Li2Fe2PAs (space group P4mm) by PBE => N(E) within ~0.2 eV of E_F 0.567 states/eV per atom
indium iron oxide InFeO3 (space group P6_3/mmc) by SCAN => N(E) within ~0.2 eV of E_F 0.264 states/eV per atom, spin polarisation in the vicinity of the Fermi level 41.29 %, largest local spin magnetic moment μ_spin 4.019 Bohr magnetons
cubic Laves phase SrPd2 by r2SCAN => N(E) within ~0.2 eV of E_F 0.373 states/eV per atom
GeIn2Te4, sheet, +1.5% biaxial strain in its plane by WC => N(E) within ~0.2 eV of E_F 0.220 states/eV per atom
silver indium hafnium oxide AgInHf2O6 (space group P4/mmm) by LDA (remark: doubtful) => N(E) within ~0.2 eV of E_F 0.199 states/eV per atom
zirconium tantalum nitride ZrTaN2 (space group P-6m2) by PW91 => N(E) within ~0.2 eV of E_F 0.374 states/eV per atom, Fermi-surface average of v_F 4.399 10⁵ m/s
TaW2 intermetallic (space group I4/mmm) by PBE => N(E) within ~0.2 eV of E_F 0.419 states/eV per atom, Fermi-surface average of v_F 7.451 10⁵ m/s, isotropically averaged Drude plasma energy 6.531 eV, intraband plasma energy for polarisation parallel to the basal plane 6.720 eV, c-axis Drude plasma frequency 6.136 eV, direction-averaged resistivity scaling figure of merit (ρ_0λ) 10.14 10⁻¹⁶ Ω m²
CsCl-type IrTi by LDA (VWN) => N(E) within ~0.2 eV of E_F 1.728 states/eV per atom
WMoN2 (space group Pmm2), +0.75% uniaxial strain along [100] by r2SCAN => N(E) within ~0.2 eV of E_F 0.513 states/eV per atom, Fermi-surface average of v_F 5.551 10⁵ m/s, strain energy 0.897 meV per atom, uniaxial normal stress (compression negative) 3.955 GPa
T-lanthanum copper oxide (space group I4/mmm), +2% uniaxial strain along [001], other dimensions held by PBEsol => N(E) within ~0.2 eV of E_F 0.152 states/eV per atom, strain energy 3.982 meV per atom, uniaxial normal stress (compression negative) 5.152 GPa
cobalt iridium palladium silicide Co2IrPd2Si5 (space group P4mm) by WC => N(E) within ~0.2 eV of E_F 0.565 states/eV per atom
ordered Hf0.75Zr0.25N (space group R-3m) by rSCAN => N(E) within ~0.2 eV of E_F 0.286 states/eV per atom
NbWMo2 intermetallic (space group Pm) by PBE => N(E) within ~0.2 eV of E_F 0.443 states/eV per atom
GeBeSeTe (space group P-6m2) by rev-vdW-DF2 => N(E) within ~0.2 eV of E_F 0.201 states/eV per atom
MoPBr (space group P-6m2) by PBE+D3(BJ) => N(E) within ~0.2 eV of E_F 0.888 states/eV per atom
ordered Zr0.5Ti0.5Si (space group Cmmm) by PBE => N(E) within ~0.2 eV of E_F 0.558 states/eV per atom
magnesium tin sulfide MgSnS2 (space group P4/mmm), on the lattice of MgSnSe2 by PBEsol => N(E) within ~0.2 eV of E_F 0.044 states/eV per atom, G_VRH 29.37 GPa, Hill Young's modulus E_H 69.64 GPa, C11 75.74 GPa, C12 22.07 GPa, C13 13.51 GPa
Zr3Se4Te2 (space group P-3m1) by PBEsol => N(E) within ~0.2 eV of E_F 0.250 states/eV per atom
molybdenum rhenium telluride MoReTe4 (space group Cm), +0.75% shear strain between [010] and [100] by LDA => N(E) within ~0.2 eV of E_F 0.444 states/eV per atom
barium chromium sulfide BaCrS2 (space group P4/nmm) by r2SCAN (remark: doubtful) => N(E) within ~0.2 eV of E_F 0.124 states/eV per atom, spin polarisation in the vicinity of the Fermi level 97.84 %
Hf2NiCu intermetallic (space group Amm2), +0.8% biaxial strain in the (010) plane by PBEsol (remark: doubtful: the average over energy may be far from the value at the Fermi level itself, and can even change the other way) => N(E) within ~0.2 eV of E_F 0.974 states/eV per atom
PtAgCu3 intermetallic (space group R3m) by r2SCAN => N(E) within ~0.2 eV of E_F 0.316 states/eV per atom
shandite-type Rh3Pb2Se2 by r2SCAN => N(E) within ~0.2 eV of E_F 0.432 states/eV per atom, m.p. 1119 K [experimental value: melting point 1121 K (powder, DTA peak in sealed silica ampoule)]
ordered Zr0.25Ti0.75N (space group R-3m), -0.8% biaxial strain in the (0001) plane by PBE => N(E) within ~0.2 eV of E_F 0.385 states/eV per atom